Q: What does r2SCAN give for TiV4Al5 [#123]?
A: The volume per atom is 14.8 Å3/atom.

Task: estimate the r2SCAN+rVV10 result for HfSbTe4 [#12].
Answer: volume per atom 31.9 Å3/atom

Q: What does r2SCAN+rVV10 give for GdAlCl6 [#5]?
A: The volume per atom is 26.2 Å3/atom.

Q: What does r2SCAN give for TlMnAuS2 [#67]?
A: The volume per atom is 23.4 Å3/atom.

Task: estimate the r2SCAN result for Hf5Co4Pd [#123].
Answer: volume per atom 16.4 Å3/atom

Task: estimate the r2SCAN result for TiNb3Al2C2 [#156].
Answer: volume per atom 14.3 Å3/atom

Task: estimate the r2SCAN result for PdSbS [#29].
Answer: volume per atom 20.3 Å3/atom

Q: What does r2SCAN give for Hf2Rh3Pt3 [Pmmm]?
A: The volume per atom is 15.5 Å3/atom.

Q: What does r2SCAN give for Cs2Pt(CN)4 [#74]?
A: The volume per atom is 23.9 Å3/atom.

Q: What does r2SCAN+U give for In2USnBr8 [P-1]?
A: The volume per atom is 38.5 Å3/atom.

Q: What does r2SCAN+rVV10 give for ordered In0.25Ga0.75Te [#186]?
A: The volume per atom is 31.7 Å3/atom.

Q: What does r2SCAN give for TiWCo4 [#216]?
A: The volume per atom is 12.3 Å3/atom.

Q: What does r2SCAN+rVV10 give for Rb2KHg2Cl7 [#139]?
A: The volume per atom is 30.1 Å3/atom.

Q: What does r2SCAN+rVV10 give for Y6Sb3As2Se [#12]?
A: The volume per atom is 26.8 Å3/atom.

Task: estimate the r2SCAN result for KFeCrS3 [#11].
Answer: volume per atom 20.9 Å3/atom

Q: What does r2SCAN give for Co2FeSi [#123]?
A: The volume per atom is 11.0 Å3/atom.

Task: estimate the r2SCAN result for MgTi2CoIr2Al2 [#115].
Answer: volume per atom 14.3 Å3/atom

Q: What does r2SCAN give for HfTi2Si2 [P4/mbm]?
A: The volume per atom is 16.0 Å3/atom.

Task: estimate the r2SCAN result for FePd3Cu2 [#65].
Answer: volume per atom 13.4 Å3/atom

Q: What does r2SCAN give for LaRhC2 [#9]?
A: The volume per atom is 15.2 Å3/atom.

Task: estimate the r2SCAN+rVV10 result for KAuCl2 [#166].
Answer: volume per atom 35.7 Å3/atom

Task: estimate the r2SCAN result for IrGa2 [#62].
Answer: volume per atom 15.0 Å3/atom
In experiments on IrGa2 (Cmcm), the volume is 15.32 Å³/atom (diffraction).

Task: estimate the r2SCAN+rVV10 result for As2SeS2 [#166].
Answer: volume per atom 21.3 Å3/atom

Q: What does r2SCAN give for Na4InNp3N8 [C2/m]?
A: The volume per atom is 14.3 Å3/atom.